Simulation summary

## CaCu2S2 [P-3m1], (10-13) surface
DFT (r2SCAN) results
surface energy σ: 0.50 J/m2

## monoclinic potassium molybdenum fluoride K2MoF5 [C2/c]
r2SCAN+rVV10 results
E_form: -2.88 eV atom⁻¹

## orthorhombic sodium silver aluminum phosphide Na2AgAlP2 [Cmce]
r2SCAN+rVV10 results
hydrogenic donor ionization energy ED: 13.8 meV
donor Bohr radius: 38.4 angstrom
ε_static (point-charge screening): 13.6

## trigonal intermetallic CsNaSn [P-3m1]
r2SCAN+rVV10 results
volume: 52.9 Å³/atom

## orthorhombic intermetallic Ba3Ca4Au4 [Immm]
r2SCAN+rVV10 results
volume: 32.4 Å³/atom

## AuScO2 [R-3m]
DFT (r2SCAN) results
net spin moment: 0.00 μB per atom

## tetragonal NbBO4 [I-4]
r2SCAN, harmonic results
lowest Γ-point optical phonon frequency (r2SCAN, negative if imaginary): 47 cm⁻¹
r2SCAN frequency of the highest-lying Γ phonon before the LO-TO correction: 1117 cm⁻¹
DFT (r2SCAN) frequency of the lowest-lying period-doubling lattice mode (imaginary taken as negative): 12 cm⁻¹
largest imaginary phonon frequency (r2SCAN, given as negative, 0 if none): 0 cm⁻¹
max. phonon freq. (r2SCAN): 1160 cm⁻¹
r²SCAN mean phonon frequency: 506 cm⁻¹

## hexagonal intermetallic BaRh3Pb2 [P6/mmm]
DFT (r2SCAN) results
ρ: 10.71 g/cm³
energy relative to competing phases: 46 meV per atom
atomisation energy per atom: 4.31 eV atom⁻¹
electronic density of states at the Fermi level N(EF): 0.38 per eV per atom

## V2FeB2 [P4/mbm], dilute Li solute
DFT (r2SCAN) results
enthalpy of dissolution per Li atom: 1.43 eV
solution energy of Li referenced to its chemical potential at saturation: 1.43 eV
misfit volume of Li: 0.0 Å3

## Tm2O2(CN2) [P-3m1]
hybrid DFT (HSE06) results
remark: 4f levels left out
computed direct band gap: 5.27 eV
computed band gap with SOC: 5.24 eV

## Sr24HfTi7O40 [I-4m2]
r2SCANh results
computed E_gap: 4.33 eV

## Ti8Ga4CN3 [P-3m1]
DFT (r2SCAN) results
G-modulus: 120 GPa
E: 289 GPa

## orthorhombic AsSe [Pbcn]
r2SCAN+D4 results
volume: 24.8 Å³/atom
measured: AsSe (P21/c): volume 26.63 Å³/atom (diffraction)

## monoclinic Sc4Se5S [C2/m]
r2SCAN+rVV10 results
G-modulus: 34 GPa
E: 83 GPa

## monoclinic intermetallic Ni4Pt5(11-3) slab [C2/m]
r2SCAN+rVV10 results
work function φ: 5.27 eV

## tetragonal vanadium antimonide V2Sb [I4/mmm]
DFT (r2SCAN) results
maximum local magnetic moment: 1.80 μ_B
saturation magnetization: 0.00 T
abs(P(EF)): 0.00 %